Calculated properties

Ti<sub>3</sub>InAl<sub>2</sub> (space group P4/mmm) by PET-OMAD-S (machine-learned potential) => bulk modulus 107 GPa
AcZn<sub>2</sub>PAsN<sub>3</sub> (space group Cm) by GGA-PBEsol => energy of formation -0.61 eV/atom
HfZr<sub>4</sub>MoN<sub>6</sub> (space group P3m1) by r²SCAN => energy of formation -1.57 eV/atom
Al<sub>6</sub>NP<sub>4</sub>As (space group P3m1) by GGA-PBEsol => energy of formation -0.51 eV/atom
zinc-blende HgSe (space group F-43m), (110) in-plane biaxial strain of +1% by BEEF-vdW => energy relative to the unstrained cell 1.074 meV/atom, mean in-plane stress, positive in tension 0.559 GPa
ZrGaAl (space group P4/nmm) by r²SCAN => phonon-limited resistivity at 300 K 26.1 μΩ cm
2H-WTe<sub>2</sub>, +1% strain applied along the [0001] axis by r2SCAN+rVV10 => mean transverse strain -0.062 %
Cd3STe2 (space group Imm2), -3% biaxial strain in the (001) plane, other dimensions held by Stillinger-Weber (force field) => energy relative to the unstrained cell 18.43 meV/atom, mean in-plane stress, positive in tension -3.381 GPa
NaPt<sub>2</sub>S<sub>3</sub> (space group R-3m) by r²SCAN => energy of formation -0.75 eV/atom
Li<sub>2</sub>MgGeSe<sub>3</sub>S (space group P1) by r2SCAN+SOC => energy of mixing from Li2MgGeS4 and Li2MgGeSe4 in the I-4 structure 2.636 meV/atom
Si6CSn2Ge3 (space group C2), +1.6% biaxial strain in the (001) plane by SevenNet-0 (machine-learned potential) => energy relative to the unstrained cell 3.561 meV/atom, mean in-plane stress, positive in tension 1.717 GPa
ordered Mg<sub>0.5</sub>Cd<sub>0.5</sub>Sc (space group P4/mmm), with the lattice vectors of MgSc<sub>2</sub>In by r²SCAN => lowest optical phonon at the zone centre (negative if imaginary) 120.1 cm⁻¹
Cs<sub>2</sub>KRbCa<sub>4</sub>Sb<sub>4</sub> (space group I4mm) by GGA-PBEsol (remark: without LO-TO splitting) => top optical phonon 222 cm-1
Sr<sub>2</sub>La<sub>2</sub>O<sub>2</sub>S<sub>3</sub> (space group C2/m) by GGA-PBEsol => energy of formation -2.60 eV/atom
SrZrBi<sub>2</sub>O<sub>8</sub> (space group C2/m) by PBE0+SOC => computed band gap 2.48 eV
Ti<sub>3</sub>Ir<sub>2</sub>NiGa<sub>3</sub> (space group P-62m) by optPBE-vdW => density of states within about 0.2 eV of the Fermi level 0.340 states/eV per atom
Heusler Co<sub>2</sub>FeSn (space group Fm-3m) by SCAN (remark: doubtful: it includes the strain energy of another functional's geometry) => energy of formation -0.13 eV/atom
MgScPdCu (space group F-43m) by r²SCAN => volume 16.5 Å³/atom
Y3In2Al (space group P4/mmm) by HSE => density of states within about 0.2 eV of the Fermi level 0.452 states/eV per atom
ZnAg<sub>3</sub> (space group Pmmm), with the lattice vectors of MgAg<sub>3</sub> by HISS => computed band gap 0.00 eV
Y<sub>2</sub>O<sub>3</sub> (space group C2/m), with the lattice vectors of Nd<sub>2</sub>O<sub>3</sub> by HSE => computed band gap 5.48 eV; vs expt.: unstrained Y2O3 (bixbyite, Ia-3): band gap = 5.5 eV
antifluorite Mg<sub>2</sub>Si, 1.5 GPa by HSE => computed band gap 0.55 eV; vs expt.: Mg2Si (cubic, Fm-3m) at ambient pressure: band gap = 0.77 eV
MoPt<sub>3</sub> (space group Pm-3m) by LDA (remark: doubtful) => lowest optical phonon at the zone centre (negative if imaginary) 108.8 cm⁻¹
SrAl<sub>2</sub>Te<sub>2</sub>Se<sub>2</sub> (space group Pnc2) by LDA => computed smallest direct gap 2.154 eV
K<sub>3</sub>RbGe<sub>2</sub>As<sub>4</sub> (space group Cm), uniaxial strain ∥ [100]: +2%, transverse dimensions constant by r²SCAN (remark: without LO-TO splitting) => top optical phonon 269 cm-1
Al2PSb (space group R3m), at 4 GPa by LDA => volume 23.0 Å³/atom
BeO (space group F-43m) by r²SCAN (remark: doubtful: two programs disagree under PBEsol) => mean linear thermal expansion coefficient at 300 K 4.543 10⁻⁶/K, mean Grüneisen parameter at 300 K 0.980; vs expt.: BeO (P63mc): linear thermal expansion coefficient = 9 10⁻⁶/K (average value), Grüneisen parameter = 1.19 (298 K)
AgCu<sub>2</sub>Cl<sub>4</sub> (space group I-4) by GGA-PBEsol => density of states within about 0.2 eV of the Fermi level 1.035 states/eV per atom, shear modulus (Hill average) 6.86 GPa, Young's modulus (Hill average) 18.20 GPa, elastic constant C11 21.97 GPa, elastic constant C12 15.25 GPa, elastic constant C13 15.26 GPa
VFeF<sub>6</sub> (space group R-3) by MACE-MPA-0 (machine-learned potential) (remark: without LO-TO splitting) => top optical phonon 509 cm-1
Si<sub>4</sub>GeC<sub>3</sub> (space group P-43m), (001) in-plane biaxial strain of +0.8% by optB88-vdW => volume 13.1 Å³/atom
Hf<sub>4</sub>RhIn (space group P4/mmm), (001) in-plane biaxial strain of +2.4% by GGA-PBEsol => volume 20.0 Å³/atom
K<sub>2</sub>TiH<sub>6</sub> (space group P-62m) by HSE => computed smallest direct gap 4.356 eV, hole mass (harmonic mean over directions) 2.580 m_e, shear modulus (Hill average) 27.16 GPa, Young's modulus (Hill average) 66.97 GPa, elastic constant C11 79.76 GPa, elastic constant C12 27.45 GPa